Calculated properties

Formula & Space group & Case & Method & Calculated E$_{gap}$ [eV] & experimental value \\
\hline
rhombohedral Hf$_{3}$Si$_{3}$N$_{8}$ & R3, rhombohedral & - & HSE06@PBE & 4.02 & - \\
tetragonal ordered Sc$_{0.75}$Al$_{0.25}$N & P4/mmm, tetragonal & - & HSEsol & 1.08 & - \\
tetragonal bismuth sodium titanate & P4/mmm, tetragonal & - & PBE & 1.96 & Bi0.5Na0.5TiO3 (rhombohedral perovskite, R3c): band gap = 3.07 eV (powder, UV-vis absorption) \\
aluminum nitride & - & - & HSE06@PBE & 5.39 & band gap = 6.2 eV (wurtzite, 298 K) \\
rhombohedral ordered Sn$_{1.5}$Ge$_{1.5}$N$_{4}$ & R3, rhombohedral & -2.4% equibiaxial strain in (0001), other strain components zero & GLLB-SC & 2.22 & - \\
orthorhombic Eu$_{3}$CeO$_{4}$ & Amm2, orthorhombic & P = 15 GPa & HSE06 & 0.00 & - \\
W2CrAlN2 & P4mm & -0.5% biaxial strain in the (001) plane & PBEsol & 0.00 & - \\
tetragonal ordered Hf$_{0.5}$Zr$_{0.5}$GeO$_{4}$ & I$\bar{4}$, tetragonal & ε$_{biax}$ = +1.6% in the (001) plane & PBE & 3.63 & - \\
orthorhombic calcium iodide & Pnnm, orthorhombic & +1.6% [010] uniaxial strain & GW (G₀W₀@PBE) & 5.47 & unstrained CaI2 (P-3m1): band gap = 6.0 eV \\
monoclinic Y$_{3}$Sc$_{2}$AlN$_{6}$ & Cm, monoclinic & ε$_{biax}$ = +1.6% in the (100) plane & PBE & 0.30 & - \\
Ge4S2SeTe & Pm & - & HSE06@PBE & 1.02 & - \\
monoclinic YSc$_{4}$AlN$_{6}$ & C2, monoclinic & - & HSE06 & 1.32 & - \\
rhombohedral MnCdSn$_{2}$O$_{6}$ & R3, rhombohedral & with the lattice vectors of CaCdSn$_{2}$O$_{6}$ & PBE & 0.00 & - \\
NiNbS4 & P-6m2 & -1.2% biaxial strain in the (0001) plane & r2SCAN+rVV10 & 0.00 & - \\
Al2AsSb & R3m & +1.6% biaxial strain in the (10-10) plane & PBE0@PBE & 1.50 & - \\
tetragonal Ba$_{2}$WTeO$_{8}$ & I$\bar{4}$, tetragonal & - & PBEsol & 3.16 & - \\